With HSE12s, we obtain for TlKO (space group C2/m) (-0.8% uniaxial strain parallel to [100]) a theoretical band gap of 1.83 eV.
With HSE06, we obtain for Al2Ni4TiSc (space group P-6m2) a theoretical band gap of 0.00 eV.
Calculations on C10H10Cl4N2Pt (space group C2/m) (at p = 6 GPa) with DD-PBE0 yield a theoretical band gap of 2.76 eV.
With HISS+SOC, we obtain for SnZnS (space group P2_1/m) (lattice fixed to that of HgSnS) a theoretical band gap of 0.00 eV.
Calculations on Heusler AlCo2Zr with OFR2 yield a theoretical band gap of 0.00 eV.
Calculations on Zn5Te2SSe2 (space group P1) (P1 chemical order, 50% hetero-pairs) with AK13 yield a theoretical band gap of 2.48 eV.
Calculations on ordered PtS1.5Te0.5 (space group Pm) with r²SCAN+D3(BJ) yield a theoretical band gap of 0.00 eV.
With HSE06, we obtain for Ti3Sr4O10 (space group I4/mmm) (at p = 3 GPa) a theoretical band gap of 3.32 eV. Experimentally, Ti3Sr4O10 (I4/mmm) has a band gap of 3.39 eV (film, 49.3 nm, in the basal plane, ellipsometry and reflectivity).
Calculations on YTiNi (space group Pnma) (on the lattice of ScTiNi) with HSE12s yield a theoretical band gap of 0.00 eV.
With DSH, we obtain for brownmillerite barium indate (+1% uniaxial strain parallel to [010]) a theoretical band gap of 3.12 eV. When Ba2In2O5 (Ima2) is measured, the optical gap is 2.94 eV (at an unstated temperature, by diffuse reflectance spectroscopy, on a polycrystal).
With PBEsol, we obtain for Mn6PbTe7 (space group R3m) (remark: doubtful) a theoretical band gap of 0.00 eV.
With HSE06, we obtain for BiSc2LiO6 (space group R3) (R3 chemical order, 25% hetero-pairs) a theoretical band gap of 3.87 eV.
Calculations on Pt6FeCr (space group P4/mmm) (+1.6% (110) biaxial strain) with PBEsol+DMFT yield a theoretical band gap of 0.00 eV.
Calculations on KIBr2 (space group P6_3/mmc) with HSE06 yield a theoretical band gap of 2.88 eV.
With r²SCAN+D3(BJ), we obtain for Ga2ZnSiO6 (space group P-6m2) (at p = 2 GPa) a theoretical band gap of 0.00 eV.
Calculations on La2SmO4Cl (space group P4/mmm) with PBEsol+SOC yield a theoretical band gap of 0.00 eV.
Calculations on hexagonal delafossite CuScO2 (sheared by +1.2% between the [1-100] and [11-20] axes) with r2SCAN yield a theoretical band gap of 2.58 eV. When unstrained CuScO2 (phase not stated) is measured, the band gap is 3.5 eV.
Calculations on CoAl4Ni2Cu (space group P4mm) with HSE06 yield a theoretical band gap of 0.00 eV.
Calculations on Pd8Sn3 (space group C2/m) (+1.5% uniaxial strain along [100]) with HSE06 yield a theoretical band gap of 0.00 eV.
With r2SCAN, we obtain for Hf2Cu4Se5S (space group Pm) a theoretical band gap of 0.53 eV.
With optPBE-vdW, we obtain for LaCO (space group C2/m) a theoretical band gap of 3.00 eV.
Calculations on C18H14O2S2 (space group P-1) (at p = 4 GPa) with LDA yield a theoretical band gap of 0.50 eV.
Calculations on CaSiP2O8 (space group C2/c) with HSE06 yield a theoretical band gap of 7.78 eV.
Calculations on K2RbP (space group Pm-3m) with HSE06 yield a theoretical band gap of 0.00 eV.